DFT-r2SCAN run on HfTiNbN3 in P3m1, -0.8% biaxial strain in the (0001) plane finished: N(E) within ~0.2 eV of E_F = 0.397 states/eV per atom
DFT-PBEsol run on tetratantalum hafnium pentacarbide (HfTa₄C₅) in C2/m finished: heat of formation = -0.8 eV atom⁻¹
Stillinger-Weber (force field) run on Cd2SSe in Pmc21 finished: mean atomic volume = 26 A^3/atom
DFT-PBE run on Fe₃PtNi₂ in C2/m, +2% (001) biaxial strain finished: cell parameter a = 8.382 Å, b-axis length = 3.715 Å, unit-cell edge length c = 5.134 Å, mass density = 10.65 g/cm^3, mean nearest-neighbour distance = 2.519 Å, shortest Fe–neighbor distance in the first coordination shell = 2.499 Å
DFT-PBE run on cubic germanium telluride in Fm-3m finished: mean atomic volume = 28 A^3/atom [experiment: volume = 27.27 Å³/atom (diffraction)]
BLYP run on Hf₄Sn₂SiGeO₁₆ in P-4m2, +1.6% strain along [110], no Poisson relaxation finished: computed lowest direct band-gap energy E_dir = 3.366 eV
DFT-r2SCAN run on dicesium trisulfide (Cs₂S₃) in Cmc2₁ finished: mass density = 3.421 g/cm^3, mean nearest-neighbour distance = 2.630 Å, cell parameter a = 7.721 Å, b-axis length = 11.14 Å, unit-cell edge length c = 8.167 Å, S-site bond distance averaged over the first neighbor shell = 2.081 Å [experiment: density = 3.47 g/cm³, a = 7.712, b = 10.939, c = 8.111 Å (diffraction, on the paper's own axes)]
DFT (LDA) run on Hf₂SSeTe₂ in P3m1 (remark: doubtful) finished: N(E) within ~0.2 eV of E_F = 0.392 states/eV per atom
DFT-PBE run on CoPtNi in Imm2, -1% (001) biaxial strain finished: mean atomic volume = 12 A^3/atom
PW91 run on CsKGe2Cl6 in P4/mmm finished: computed lowest direct band-gap energy E_dir = 0.606 eV
revPBE run on LaFe₂Si₂ in I4/mmm (remark: doubtful: it includes the strain energy of another functional's geometry) finished: heat of formation = -0.6 eV atom⁻¹
revPBE run on NbWTe₄, 2D slab, uniaxial strain of +2% parallel to the shortest primitive vector finished: E_vac − E_F = 4.8 eV
WC run on 2H-SiC in P63mc finished: lowest zone-center optical phonon frequency (negative if imaginary) = 253.8 cm-1
SevenNet-l3i5 (machine-learned potential) run on Pd₃Bi₂O₂ in R-3m finished: bulk modulus K = 86 GPa
DFT-PBE run on MnFeCoNi in P2/m, -0.75% (001) biaxial strain finished: magnetization M = 1.2 μ_B/atom [experiment: unstrained MnFeCoNi (fcc, Fm-3m): saturation moment per atom = 0.19 μB (as-cast, not at 0 K)]
DFT-PBEsol run on ScYAl2O6 in Fm-3m finished: mean atomic volume = 10 A^3/atom
DFT-PBEsol run on Si₂CN₄ in Aea2, -1.2% (001) biaxial strain finished: cell parameter a = 5.442 Å, b-axis length = 13.84 Å, unit-cell edge length c = 4.887 Å, mass density = 2.241 g/cm^3, mean nearest-neighbour distance = 1.493 Å, shortest Si–neighbor distance in the first coordination shell = 1.689 Å [experiment: Si2CN4 (Aea2): a = 5.44, b = 13.58, c = 4.81 Å (powder, diffraction, on the paper's own axes)]
HSEsol run on LuScMn₄O₈ in C2/m (remark: not the ground state) finished: maximum local spin moment = 3.747 μB
MACE-MPA-0 (machine-learned potential) run on cubic BaZrO3 in Pm-3m, started as Amm2 finished: Poisson's ratio (Voigt–Reuss–Hill average) = 0.260, v_L (polycrystal) = 6.654 km s⁻¹, v_t (polycrystal) = 3.789 km s⁻¹, Debye temperature from elastic constants = 503.7 K [experiment: Poisson's ratio = 0.31, Debye temperature = 544 K (from elastic constants, ultrasonic pulse echo)]
PET-OMAD-S+D3(BJ) (machine-learned potential) run on ZrSnS₄ in P2/m, under uniaxial strain of +1% in the [001] direction finished: lowest zone-center optical phonon frequency (negative if imaginary) = 56.16 cm-1
DFT-PBEsol run on NiO8Cl2, sheet finished: cell parameter a = 4.712 Å, mean nearest-neighbour distance = 1.504 Å, vertical height h between the lowest and highest atoms = 6.300 Å
DFT-PBE run on TiSiO4 in F-43m finished: G_VRH = 25.70 GPa, polycrystalline Young's modulus (Hill) = 71.59 GPa, single-crystal elastic constant C11 = 133.8 GPa, single-crystal elastic constant C12 = 99.83 GPa, single-crystal elastic constant C44 = 33.97 GPa
DFT-PBEsol run on bcc rubidium finished: bulk modulus K = 3 GPa [experiment: bulk modulus = 2.5 GPa (bcc)]
DFT-PBE run on SnSi₇ in P-43m, +0.5% (001) biaxial strain finished: mass density = 2.945 g/cm^3, mean nearest-neighbour distance = 2.417 Å, shortest Sn–neighbor distance in the first coordination shell = 2.551 Å, maximum first-shell bond length around tin = 2.551 Å, strain perpendicular to the (001) plane = -0.385 %